Computed values

cubic LuCu6O8 (space group Fm-3m); r2SCAN+U; bulk modulus 144 GPa
ω-Zr (space group P6/mmm), (11-20) surface; r²SCAN; work function Φ 4.2 eV; vs measured: Zr (P63/mmc): work function 4.05 eV (photoelectric measurement)
tetragonal MgZn3O4 (100) surface (space group I4/mmm); r²SCAN; ionization potential 4.9 eV
cubic Sc3Al5O12 (space group Ia-3d); r²SCAN; ΔHf -3.5 eV atom⁻¹